DFT results

At the r2SCAN+rVV10 level, Cl6In3RbTl2 (C2/m, monoclinic) shows an average volume per atom of 32.4 Å³ per atom.
At the r²SCAN level, Al8LaMn4 (I4/mmm, tetragonal) shows an average volume per atom of 16.2 Å³ per atom.
At the r²SCAN level, Hf4NiPt3 (Pm, monoclinic) shows an average volume per atom of 18.1 Å³ per atom.
At the r²SCAN level, H2IN3Sr6 (P-3m1, trigonal) shows an average volume per atom of 22.2 Å³ per atom.
According to r²SCAN, Ag15Al4In (P4/mmm, tetragonal) has an average volume per atom of 17.0 Å³ per atom.
At the r²SCAN level, Al5CoV (P4/mmm, tetragonal) shows an average volume per atom of 14.8 Å³ per atom.
According to r2SCAN+rVV10, C4H2KN3O (P21/c, monoclinic) has an average volume per atom of 13.2 Å³ per atom. Experiment gives it a volume of 13.88 Å³/atom (298 K, diffraction).
According to r²SCAN, Y3Rh2Ga3 (Cmcm) has an average volume per atom of 20.4 Å³ per atom.
At the r²SCAN level, Rh2Sn2Sr (P4/nmm, tetragonal) shows an average volume per atom of 22.2 Å³ per atom.
At the r²SCAN level, BiMg4Pd5 (P4/mmm, tetragonal) shows an average volume per atom of 16.8 Å³ per atom.
According to r²SCAN, Ba8Al (I4/mmm) has an average volume per atom of 58.4 Å³ per atom.
According to r2SCAN+rVV10, KAcSiSe4 (P21/m) has an average volume per atom of 29.6 Å³ per atom.